According to DFT (r2SCAN), HfReSi (P-62m) has a computed band gap of 0.00 eV.
According to DFT-PBEsol, OI-HfO₂ (remark: without LO-TO splitting) has a highest zone-center phonon of 791 cm⁻¹. Measurements on HfO2 (monoclinic, P21/c) find a highest zone-centre phonon of 774 cm⁻¹ (highest Raman-active mode, Raman spectroscopy).
According to rVV10, manganese silver nitride (Mn₃AgN) (P-4m2) has a density of states within about 0.4 eV of the Fermi level of 0.851 states/eV per atom and a largest spin moment on one atom of 2.435 μB. Experiment gives Mn3AgN (Pm-3m) an ordered moment of 3.1 μB (powder, for Mn, 4.2 K, neutron diffraction).
At the DFT-PBE level, siegenite (Ni₂CoS₄) (-2% equibiaxial strain in (100)) shows a volume of 14.5 Å³ per atom.
At the PET-OMAD-S (machine-learned potential) level, ZrMoCN (P4/mmm) shows a volume of 11.0 Å³ per atom.
According to HSE06@PBE, BaAl2HfO6 (Imm2) has a computed smallest direct gap of 5.700 eV.
According to DFT-PBEsol, CsCl-type AlRu (+1% equibiaxial strain in (111)) (remark: without LO-TO splitting) has a highest zone-center phonon of 329 cm⁻¹.
According to WC, intermetallic PdCo₃ (Cmmm) has a magnetic moment of 1.40 μB per atom.
According to DFT-PBEsol, AlB2-type YB₂ has a lattice constant a of 3.272 Å, a lattice constant c of 3.819 Å, a density of 5.184 g/cm³ and a mean distance to the nearest neighbour of 2.155 Å. When it is measured, a = 3.304, c = 3.846 Å (AlB2 type) and the density is 5.05 g/cm³ (AlB2 type, calculated from lattice parameters).
According to WC, yttrium scandium indium nitride (YScInN₃) (Imm2) has a hole mass (harmonic mean over directions) of 0.616 m_e.
At the CHGNet 0.3.0 (machine-learned potential) level, half-Heusler BiPtLu (remark: without LO-TO splitting) shows a highest zone-center phonon of 85 cm⁻¹.
According to DFT-PBEsol, hafnium vanadium nitride (Hf₄VN₃) (P6₃/mmc) has a density of states within about 0.4 eV of the Fermi level of 0.536 states/eV per atom, a spin polarisation near the Fermi level of 21.30 % and a largest spin moment on one atom of 1.233 μB.
According to PET-OMat-S+D3(BJ) (machine-learned potential), ordered Ge₁.₅Si₁.₅N₄ (Imm2) (+1% equibiaxial strain in (001)) has an energy relative to the unstrained cell of 2.923 meV/atom and a mean in-plane stress, positive in tension of 4.953 GPa.
At the DFT (r2SCAN) level, intermetallic FeCoPtNi (Pmmm) (+1.5% equibiaxial strain in (001)) shows a magnetic moment of 1.51 μB per atom. Measurements on unstrained Fe0.25Co0.25Ni0.25Pt0.25 (alloy, Fm-3m) find a saturation moment per atom of 1.464 μB (magnetization isotherm at 50 K).
At the DFT-PBE level, ordered ZnGeAs₀.₅P₁.₅ (C2) (external pressure of 4.5 GPa) shows a hole mass (harmonic mean over directions) of 0.189 m_e.
At the DFT-PBEsol level, Ti3NiSi8 (Cmmm) shows a volume of 15.3 Å³ per atom.
At the rev-vdW-DF2 level, a sheet of Ge2MnTe4 shows a lattice constant a of 3.980 Å, a mean distance to the nearest neighbour of 2.742 Å and a height between the outermost atoms of 10.65 Å.
According to LAK, CaCu5-type Co₅La has a magnetic moment of 1.39 μB per atom. As measured, Co5La (P6/mmm) has a saturation moment per atom of 1.18 μB (CaCu5 type, 4.2 K).
According to DFT (r2SCAN), ScInN2 (R-3m) (-3% uniaxial strain along [0001]) has a computed band gap of 2.36 eV.
At the DFT-PBEsol level, ordered InP₀.₂₅As₀.₅Sb₀.₂₅ (R3m) shows a density of 5.447 g/cm³, a mean distance to the nearest neighbour of 2.626 Å, a lattice constant a of 4.342 Å, a lattice constant c of 42.66 Å and a mean distance from the In site to its 4 nearest neighbours of 2.664 Å.
According to DFT-PBEsol, ZrNbSrBaO₆ (Pmmm) has a density of states within about 0.2 eV of the Fermi level of 0.239 states/eV per atom.
At the PET-OMat-S (machine-learned potential) level, hafnium tungsten nitride (Hf₃W₅N₈) (Pmm2) shows a shear modulus (Hill average) of 170.7 GPa, a Young's modulus (Hill average) of 437.7 GPa, a Poisson's ratio (Hill average) of 0.282, a longitudinal speed of sound in a polycrystal of 6.083 km/s, a transverse speed of sound in a polycrystal of 3.350 km/s and an elastic Debye temperature of 504.6 K.
According to DFT-PBE, cubic perovskite HfCaO₃ (external pressure of 4 GPa) has a lattice constant a of 4.089 Å, a density of 6.474 g/cm³, a mean distance to the nearest neighbour of 2.214 Å, a shortest distance from Ca to its first shell of neighbours of 2.891 Å, a longest distance from Ca to its first shell of neighbours of 2.891 Å and a change in volume of -2.269 %.
According to GW (G0W0 from PBE), ordered Ge₀.₇₅Si₀.₂₅ (Pmn2₁) (uniaxial strain ∥ [001]: -0.75%) has a computed band gap of 0.62 eV.
According to DFT-PBE, FeSc₃BC₃ (Cm) has a magnetic moment of 0.14 μB per atom.
According to DFT-PBEsol, CaH₁₂O₆Br₂ (P321) (uniaxial strain ∥ [0001]: -1%) has a mean transverse strain of 0.193 %.
According to MACE-MPA-0 (machine-learned potential), SrSnO3 (P4/mbm) has a volume of 13.7 Å³ per atom. In experiments on SrSnO3 (Pnma), the volume is 13.07 Å³/atom (diffraction).
At the DFT-PBE level, calcium titanium sulfide (CaTiS₃) (P4mm) shows a lattice constant a of 4.627 Å, a lattice constant c of 5.626 Å, a density of 2.539 g/cm³ and a mean distance to the nearest neighbour of 2.399 Å.
According to DFT-PBEsol, intermetallic CoFe (R-3m) has a magnetic moment of 1.94 μB per atom. Measurements on CoFe (ordered CsCl type, Pm-3m) find a saturation moment per atom of 2.5 μB (298 K, atomically ordered, approximate value).
According to DFT-PBEsol, a sheet of PbSn3O4 (+2.4% uniaxial strain along a shortest lattice vector) (remark: doubtful) has an ionization energy of 4.65 eV.
At the MACE-MPA-0 (machine-learned potential) level, ordered Cd₀.₅Zn₀.₅Te (R3m) (-2.25% biaxial strain in (0001), no Poisson relaxation) shows an energy relative to the unstrained cell of 10.14 meV/atom and a mean in-plane stress, positive in tension of -2.290 GPa.
At the MACE-MPA-0 (machine-learned potential) level, gallium scandium aluminum oxide (GaScAl₂O₆) (I-42m) shows a formation energy of -2.68 eV per atom.